Simulation summary

crystal & symmetry & system & method & remark & result & measured \\
\hline
TaRuSb & F-43m & - & DFT-PBEsol & - & theoretical energy gap 0.61 eV & - \\
cubic LiI & - & pressure: 1 GPa & DFT-r2SCAN & - & a-axis length 5.914 Å; ρ$_{calc}$ 4.298 g/cm3; mean distance to the closest neighbouring atom 2.957 Å; distance from lithium to the closest atom in its first coordination shell 2.957 Å; longest Li bond length in the first coordination shell 2.957 Å; relative change in volume ΔV/V$_{0}$ -3.997 % & LiI (Fm-3m) at ambient pressure: density 4.08 g/cm³ (theoretical density); LiI (rock salt, Fm-3m) at ambient pressure: a = 6 Å (X-ray diffraction) \\
zinc-blende CdTe & F-43m & - & Stillinger-Weber (force field) & - & average volume per atom 34.4 A^3/atom & volume 34.01 Å³/atom (diffraction) \\
Sr2ZnN2 & I4/mmm & +1.5% biaxial strain in the (001) plane & vdW-DF-C09 & doubtful & reciprocal of the direction-averaged inverse hole effective mass 0.769 m₀ & - \\